Cd2SnS3 (space group Immm) by r2SCAN => V/N 22 Å³ per atom
BaSrInAsO6 (space group F-43m) by LDA => V/N 12 Å³ per atom
CdMg3O4 (space group P-4m2) by HSE06 => V/N 13 Å³ per atom
Ag2ZnSiO4 (space group Pc), -3% biaxial strain in the (001) plane by r2SCAN => V/N 13 Å³ per atom [observed: unstrained Ag2ZnSiO4 (Pc): volume = 12.98 Å³/atom (diffraction)]